Computed values

formula	symmetry	case	theory	remark	result	observed
Al<sub>3</sub>RhGa<sub>2</sub>	#71	-	PBEsol	-	lowest optical phonon at the zone centre (negative if imaginary) 53.15 cm⁻¹	-
Sc<sub>3</sub>ZrN<sub>4</sub>	#65	-	MACE-MPA-0 (machine-learned potential)	-	volume 11.6 Å³ per atom	-
TiGeO4	I-4m2	-3% biaxial strain in the (001) plane, other dimensions held	HSE06	-	mean distance to the nearest neighbour 1.850 Å; shortest distance from Ge to its first shell of neighbours 1.835 Å; longest distance from Ge to its first shell of neighbours 1.881 Å	-
In<sub>2</sub>B<sub>2</sub>NSb<sub>3</sub>	#156	-	PBEsol	-	volume 20.8 Å³ per atom	-
Sc<sub>3</sub>In<sub>2</sub>YN<sub>6</sub>	#10	-	HSE06	-	theoretical smallest direct gap 1.889 eV	-
V5Ag	Cmmm	-	r2SCAN+rVV10	-	volume 13.8 Å³ per atom	-
Cu<sub>3</sub>Sn	#194	+1.5% isotropic strain within the (11-20) plane	r2SCAN	-	energy relative to the unstrained cell 2.586 meV/atom; mean in-plane stress, positive in tension 2.045 GPa	-
rhombohedral potassium niobate	#160	-1.5% strain applied along the [1-100] axis	PBEsol	-	theoretical smallest direct gap 2.832 eV	-
CsRbSe	#216	-	HSE06	without LO-TO splitting	highest zone-center phonon 90 cm⁻¹	-
Ru<sub>6</sub>GeSi<sub>2</sub>	#174	-	r2SCAN	-	phonon-limited resistivity at 300 K 106.4 μΩ cm	-
Sc<sub>3</sub>Mn<sub>2</sub>Zn	#123	-	AM05	-	formation energy -0.03 eV per atom	-
NbCo2Sn	Fm-3m	-	r2SCAN	-	volume 14.6 Å³ per atom	volume 14.56 Å³/atom (diffraction)